First-principles data

Formula; Space group; Case; Functional; Remark; Computed bandgap [eV]; experiment
LaAuTe₂; #113; no spin; r²SCAN; -; 0.63; -
TbMnSi; #129; -; r²SCAN; 4f levels left out; 0.00; -
Ni₂V₄O₉; #9; -; HSE; -; 1.91; -
Sr₂Zn₃Sn₆; #63; -; HSEsol; -; 0.00; -
Bi6TiO8(PO4)2; C2; -; HSE; -; 4.15; -
lithium scandate; #166; -; HSE; -; 5.65; -
LuMnSn₂; #55; -; r²SCAN; -; 0.00; -
Al₂VO₅; #63; -; HSE; -; 2.25; -
Al₃BN₄; #8; -; HSE; -; 5.29; -
AgCd₂AlS₄; #121; -; HSE; -; 2.51; -
NbNiRh2; R-3m; -; r²SCAN; -; 0.00; -
La2Mn2O3Se2; I4/mmm; -; HSE; -; 2.50; optical gap 1.56 eV (single crystal, dark exciton)
Ca₄Bi₂O; #139; -; HSE06 with spin-orbit coupling; -; 0.86; -
Na₂PdH₄; #139; -; HSE; -; 3.47; -
Ba₈Mn₈O₂₁; #6; -; HSE; -; 2.68; -
double perovskite LiPr₂OsO₆; -; -; HSE; 4f levels left out; 2.42; -